{"formula": "PbIn15O24", "sg": "R-3", "xc": "HSE06 hybrid DFT", "formation energy per atom [eV/atom]": -1.6}
{"formula": "Ba12TiO8(O2)6", "sg": "P4/nmm", "xc": "HSE06 hybrid DFT", "calculated smallest direct band-gap energy E_g,dir [eV]": 3.21, "calculated energy gap including spin-orbit interaction [eV]": 2.84}
{"formula": "La3GaN", "sg": "Pm-3m", "case": "(210) surface", "xc": "r2SCAN meta-GGA", "work function φ [eV]": 2.5}
{"formula": "W17FeSi36", "sg": "P4/mmm", "case": "hydrogen interstitial", "xc": "r2SCAN meta-GGA", "H binding energy (one added atom) [eV]": -1.34, "volume occupied by a single inserted H atom [Å^3]": 3.7, "ΔM_tot of the cell on adding one H atom [μ_B]": 0.02}
{"formula": "pyrochlore Nd2Ti2O7", "expt.": "Nd2Ti2O7 (P21): volume = 12.26 Å³/atom (293 K, diffraction)", "xc": "r2SCAN meta-GGA", "mean atomic volume [A^3/atom]": 13}
{"formula": "CuInSi4P4", "sg": "P1", "xc": "r2SCAN meta-GGA", "clamped-ion permittivity ε_∞ computed with the r2SCAN functional": 12.01}
{"formula": "CdAl2S4", "sg": "R3m", "expt.": "CdAl2S4 (I-4): band gap = 3.82 eV (single crystal, 295 K, transmittance and reflectance)", "xc": "r2SCAN+rVV10", "calculated smallest direct band-gap energy E_g,dir [eV]": 1.70}
{"formula": "CeAl2N3", "sg": "Cmc21", "xc": "r2SCAN meta-GGA", "K_0 [GPa]": 163}
{"formula": "Re3Co", "sg": "R-3m", "xc": "r2SCAN meta-GGA", "formation energy per atom [eV/atom]": 0.0}
{"formula": "CdB2O4", "sg": "I-4", "xc": "HSE06 hybrid DFT", "net magnetic moment μ [μ_B/atom]": 0.0}
{"formula": "Rb3K9SiTe3F10", "sg": "R32", "xc": "HSE06 hybrid DFT", "calculated bandgap [eV]": 3.4}
{"formula": "Li2CaO2", "sg": "P-3m1", "xc": "r2SCAN meta-GGA", "net magnetic moment μ [μ_B/atom]": 0.0}